Simulation summary

sulfur (S) (C2/m, monoclinic) by DFT (LDA) => volume per atom 21 Å^3/atom; vs experimental value: S (Fddd): volume = 25.32 Å³/atom (diffraction)
cubic double perovskite Cs2InBiCl6 by r²SCAN+SOC => volume per atom 35 Å^3/atom